Calculated properties

compound, space group, system, functional, cell volume per atom [A^3/atom], experiment
tetragonal RbCaScN₂, No. 115, -, MACE-MPA-0 (machine-learned potential), 23.9, -
HfSnSe4, P-3m1, at 6 GPa, rev-vdW-DF2, 23.1, -
monoclinic SnWO₅, No. 6, -, PET-OMAD-S (machine-learned potential), 13.6, -
In7BAs8, Pmm2, -, GFN1-xTB (tight binding), 25.1, -
Bi2Se, P-3m1, +0.5% biaxial strain in the (0001) plane, rVV10, 32.6, -
rhombohedral La₃AlO₆, No. 148, -, PBE, 15.5, -
trigonal Ta₂WNbSe₈, No. 156, -, PBE+D3(BJ), 21.0, -
Fe3CoNi2, C2/m, +2% biaxial strain in the (001) plane, PBE, 11.5, -
cubic perovskite SrRuO₃, -, -, PBEsol, 11.9, SrRuO3 (Pnma): volume = 12.08 Å³/atom (diffraction)
CdZnS2, P63mc, -, LDA, 21.4, -
rhombohedral RuAl₂B₆, No. 166, R-3m order with 58% unlike pairs, PBE, 8.6, -
tetragonal ordered Cd₀.₅Zn₀.₅O, No. 123, -, MACE-MPA-0 (machine-learned potential), 12.1, -